KB6 (space group Pm-3m) | rev-vdW-DF2 | ΔHf 0.0 eV atom⁻¹
Heusler Co2FeGe, geometry optimized with r2SCAN | RPA (remark: from ferromagnetic hcp Co) | ΔHf -0.1 eV atom⁻¹ [observed: formation enthalpy -46.39 kJ/mol (powder, 298 K, high-temperature direct synthesis calorimetry)]
ScNi (space group Pm-3m, no. 221) | DFT-LDA | ΔHf -0.5 eV atom⁻¹ [observed: formation enthalpy -89.3 kJ/mol, or -0.463 eV per atom (give or take 0.024, by direct synthesis calorimetry)]
CdCr2S4 thiospinel | revTPSS | spin moment per Cr atom 2.71 Bohr magnetons [observed: ordered moment 3 μB (normal cubic spinel, single crystal, for Cr, 2 K, SQUID magnetometry)]
KIn(TeO3)2 (space group Pnma, no. 62) | GGA-PBEsol | calculated Eg (direct) 2.76 eV
CsCl-type ScAg | r²SCAN | crystal cohesive energy 3.71 eV atom⁻¹
Ba3Ta2Se9 (space group P21/c, no. 14) | rev-vdW-DF2 | ΔHf -1.3 eV atom⁻¹
B2 TlBr | OFR2 | calculated Eg (direct) 1.93 eV [observed: smallest direct gap 3.02 eV]
orthorhombic CaCl2 (space group Pnnm, no. 58) | r²SCAN | crystal cohesive energy 4.28 eV atom⁻¹ [observed: cohesive energy 4.17 eV per atom (heats of formation)]
Tl4Ta2S11 (space group P-1, no. 2) | r2SCAN+rVV10, corrected for spin-orbit coupling | ΔHf -0.6 eV atom⁻¹
zinc-blende CuBr | HSE06+D3 | polycrystalline shear modulus G 10.5 GPa | aggregate Young's modulus 29.4 GPa | isotropic Poisson's ratio 0.402 | elastic stiffness coefficient c11 57.7 GPa | elastic stiffness coefficient c12 46.5 GPa | elastic stiffness coefficient c13 46.5 GPa [observed: C11 43.5 GPa, C12 34.9 GPa]
alpha-Bi2O2(SeO3) (space group Aem2, no. 39) | r2SCAN+D4 | cell length a 11.376 angstrom | b-axis length 16.286 angstrom | unit-cell parameter c 5.484 angstrom [observed: a = 11.425, b = 16.244, c = 5.487 Å (293 K, diffraction, on the paper's own axes)]
Ag2WO4 (space group Pnn2, no. 34) | BLYP (remark: the highest of several in any direction) | LO phonon frequency at Γ 850 1/cm
Fe2As (space group P4/nmm, no. 129) | optB88-vdW | volume 13 Å3/atom [observed: volume 13.10 Å³/atom (diffraction)]
AlB2-type HfB2 | r2SCANh | volume 10 Å3/atom [observed: volume 9.90 Å³/atom (diffraction)]
spinel HgCr2Se4 | r2SCANh | calculated Eg (direct) 0.70 eV [observed: optical gap 0.84 eV (spinel, 298 K)]
Gd-211 (BaGd2CuO5) | PBE+D3 | volume 14 Å3/atom [observed: volume 14.16 Å³/atom (diffraction)]
GdIr2 (space group Fd-3m) | r2SCAN+rVV10 | crystal cohesive energy 7.31 eV atom⁻¹
half-Heusler MnPtSn (space group F-43m, no. 216) | BLYP | volume 21 Å3/atom [observed: volume 20.48 Å³/atom (diffraction)]
Pr3Ga3Ge2O10S3 (space group P-62c), on the r2SCAN structure | r2SCAN with independent particles and HSE06's gap, where absorption reaches 1 per μm (remark: 4f levels left out) | calculated Eg^opt 4.61 eV
spinel ZnFe2O4 | PET-OMATPES (a learned potential that was trained on r2SCAN), at its own relaxed structure and not DFT's | volume 11 Å3/atom [observed: volume 10.74 Å³/atom (diffraction)]
Ba2TbNbO6 (space group I4/m, no. 87) | HSEsol | ΔHf -3.3 eV atom⁻¹
monoclinic double perovskite Sr2YNbO6 | B3LYP | εs 33 [observed: static permittivity 32 (ceramic, microwave frequency)]
orthorhombic CrAs | BLYP | polycrystalline shear modulus G 57.1 GPa | aggregate Young's modulus 141 GPa | isotropic Poisson's ratio 0.232 | elastic stiffness coefficient c11 155 GPa | elastic stiffness coefficient c12 56.3 GPa | elastic stiffness coefficient c13 60.8 GPa